Computed values

## ordered Sn$_{0.5}$Ge$_{0.5}$ [#164]
GFN1-xTB (tight binding) results
remark: without LO-TO splitting
highest zone-center phonon frequency: 229 cm⁻¹

## LiSrRhF6 [P312]
HISS results
remark: without LO-TO splitting
highest zone-center phonon frequency: 576 cm⁻¹

## Sn$_2$As$_2$Te$_5$ [#164], +2% isotropic strain within the (0001) plane
LDA results
remark: doubtful: differences from other cells or methods may come from unequal k-meshes, smearings or other settings; without LO-TO splitting
highest zone-center phonon frequency: 172 cm⁻¹

## BaAu$_2$SiSe$_2$Te$_2$ [#5]
HSE06 results
remark: without LO-TO splitting
highest zone-center phonon frequency: 406 cm⁻¹

## LiSr$_2$AgSb$_2$ [#187]
MACE-MPA-0 (machine-learned potential) results
remark: without LO-TO splitting
highest zone-center phonon frequency: 318 cm⁻¹

## ordered Ge$_{0.7}$Si$_{0.3}$ [#160], +0.8% isotropic strain within the (11-20) plane
MACE-MPA-0 (machine-learned potential) results
remark: without LO-TO splitting
highest zone-center phonon frequency: 377 cm⁻¹

## InVO$_2$ [#166]
PBEsol results
remark: without LO-TO splitting
highest zone-center phonon frequency: 486 cm⁻¹

## LuSc$_3$In$_4$ [#139]
r2SCAN results
remark: without LO-TO splitting
highest zone-center phonon frequency: 235 cm⁻¹

## CsLaHgBr$_6$ [#149], under 1 GPa
HSEsol results
remark: without LO-TO splitting
highest zone-center phonon frequency: 176 cm⁻¹

## PbGe3 [R3m]
r2SCAN results
remark: without LO-TO splitting
highest zone-center phonon frequency: 260 cm⁻¹

## Zr$_2$HfN$_3$ [#71]
MACE-MPA-0 (machine-learned potential) results
remark: without LO-TO splitting
highest zone-center phonon frequency: 483 cm⁻¹

## CuO (cupric oxide) [#131], +3% isotropic strain within the (100) plane
PET-MAD-S 1.6 (machine-learned potential) results
remark: without LO-TO splitting
highest zone-center phonon frequency: 493 cm⁻¹
lab value: unstrained CuO (monoclinic tenorite, C2/c): highest zone-centre phonon = 633.5 cm⁻¹ (powder, in situ Raman)

## InGa3Al2N6 [Cm]
HSE06 results
remark: without LO-TO splitting
highest zone-center phonon frequency: 767 cm⁻¹

## CO2 [P43212]
PBEsol results
remark: without LO-TO splitting
highest zone-center phonon frequency: 1242 cm⁻¹
lab value: CO2 (alpha-CO2 (cubic), Pa-3): highest zone-centre phonon = 2344 cm⁻¹ (film, 65 K, infrared transmission spectroscopy)

## triclinic H2AlCl5 [P1]
HSE06+D3(BJ) results
remark: doubtful: the cells may differ in a second way, such as a distortion that only some of them made, so their differences needn't come from the stated change; without LO-TO splitting
highest zone-center phonon frequency: 2856 cm⁻¹

## ilmenite-type zinc metasilicate [#148]
PBEsol results
remark: without LO-TO splitting
highest zone-center phonon frequency: 767 cm⁻¹

## MgGeS$_3$ [#148]
PBEsol results
remark: without LO-TO splitting
highest zone-center phonon frequency: 365 cm⁻¹

## Ge$_2$BiSbSe$_5$ [#8], ε_[100] = +1%, uniaxial
SevenNet-0 (machine-learned potential) results
remark: without LO-TO splitting
highest zone-center phonon frequency: 177 cm⁻¹

## Sr2ZnTe2F2 [P-4m2], +2.4% biaxial strain in the (100) plane
PBEsol results
remark: without LO-TO splitting
highest zone-center phonon frequency: 268 cm⁻¹

## WMoIrPt [#47]
optPBE-vdW results
remark: without LO-TO splitting
highest zone-center phonon frequency: 179 cm⁻¹

## AgInTe$_2$ (silver indium telluride) [#160]
r2SCAN results
remark: without LO-TO splitting
highest zone-center phonon frequency: 186 cm⁻¹
lab value: AgInTe2 (I-42d): highest zone-centre phonon = 168 cm⁻¹ (far-infrared reflectivity)

## InGa2AlSb4 [P3m1]
r2SCAN results
remark: without LO-TO splitting
highest zone-center phonon frequency: 321 cm⁻¹

## rock-salt PbSe [Fm-3m], -2.4% uniaxial strain along [111]
PET-OMAD-S (machine-learned potential) results
remark: without LO-TO splitting
highest zone-center phonon frequency: 59 cm⁻¹
lab value: unstrained PbSe (Fm-3m): zone-centre TO phonon = 5.4 meV (far-infrared reflection)

## Hg2Mn3S2Te3 [R3m]
PET-OMat-S (machine-learned potential) results
remark: not the ground state; without LO-TO splitting
highest zone-center phonon frequency: 285 cm⁻¹